Within r2SCAN, Pt3Ga (I4/mcm) is found to have an incompressibility of 233 GPa. Within r2SCAN, Sr2Mn4GeP3 (P3m1) is found to have a net spin moment of 0.07 μB/atom. Ni2Fe5RuO12 (R32) was studied in r²SCAN+U, where its cell volume per atom equals 10.2 A^3/atom. Na3OsO6 (P21) was studied in r2SCAN, where its formation energy equals -1.35 eV/atom. Rb3NiF5 (P4/mmm) was studied in r²SCAN+U, where its formation energy equals -2.77 eV/atom. Within r²SCAN+U+rVV10, MnRuBr6 (P312) is found to have a cell volume per atom of 27.5 A^3/atom. KLi2LuO3 (P3m1) was studied in r2SCAN, where its formation energy equals -2.44 eV/atom. Within r2SCAN, Sr3PtCd5 (C2) is found to have an E_compound − E_competing phases of 48 meV/atom. Within r2SCAN, Ca2Al2(B2O5)(BO3)2 (P-1) is found to have a cell volume per atom of 12.2 A^3/atom. AlCr2WO8 (Imm2) was studied in PBE+U, where its net spin moment equals 0.42 μB/atom. Co2B (I4/mcm) was studied in r2SCAN, where its modulus of rigidity equals 132.9 GPa and its Young's modulus (Y) equals 344 GPa. Within PBE, IrGe (Pnma) is found to have a formation energy of -0.30 eV/atom. In the lab, IrGe (Pnma) shows a formation enthalpy of -66.2 kJ/mol, or -0.343 eV per atom (by direct synthesis calorimetry).